Computed values

Task: estimate the HISS result for CdCu2S2Se2Si (110) in No. 42 (11.1 Å slab).
Answer: calculated smallest direct gap 1.989 eV

Task: estimate the N12-SX result for CdNa2STe (11-20) in No. 156 (11.4 Å slab).
Answer: calculated smallest direct gap 2.527 eV

Task: estimate the HISS result for As3Ga4InP2 in No. 119.
Answer: calculated smallest direct gap 1.823 eV and hole mass (harmonic mean over directions) 0.179 m_e

Task: estimate the DFT-LDA result for SrTe (10-10) in No. 194 (11.9 Å slab).
Answer: calculated smallest direct gap 1.746 eV
Experiment gives bulk SrTe (Fm-3m) a smallest direct gap of 3.6 eV (optical spectroscopy).

Task: estimate the DFT-LDA result for AsNaS2 (001) in No. 15 (13.7 Å slab).
Answer: calculated smallest direct gap 1.056 eV
Experimentally, bulk AsNaS2 (P21/c) has a band gap of 2.23 eV.

Task: estimate the HLE17 result for BaFMgP in No. 129.
Answer: calculated smallest direct gap 2.452 eV

Q: What does optPBE-vdW give for AsNa2Tl (010) in No. 11 (4.5 Å slab)?
A: The calculated smallest direct gap is 0.505 eV.

Task: estimate the HSE result for BaGeO6Os (11-20) in No. 149 (7.7 Å slab).
Answer: calculated smallest direct gap 2.248 eV

Q: What does rVV10 give for a sheet of SnZrBr6 in C2/m (1 layer)?
A: The calculated smallest direct gap is 1.940 eV.

Task: estimate the HSE result for Po2Rb3Se2Ta (110) in No. 42 (12.7 Å slab).
Answer: calculated smallest direct gap 2.268 eV

Task: estimate the HSE result for the (11-20) surface of InBP2 in R3m (3.6 Å film).
Answer: calculated smallest direct gap 1.753 eV

Q: What does HSE12s give for Br2LiRb in No. 71?
A: The calculated smallest direct gap is 5.486 eV.

Task: estimate the HSE03 result for Al3As2InSb2 (11-20) in No. 156 (6.4 Å slab).
Answer: calculated smallest direct gap 1.081 eV

Q: What does HISS give for Ag2As2CaLi2 (10-11) in No. 166 (3.7 Å slab) (remark: doubtful)?
A: The calculated smallest direct gap is 0.357 eV.

Task: estimate the HISS+SOC result for BaSiSr (100) in No. 62 (16.8 Å slab).
Answer: calculated smallest direct gap 0.534 eV

Q: What does HSE give for F6PdRb2 (111) in No. 225 (4.9 Å slab)?
A: The calculated smallest direct gap is 4.855 eV.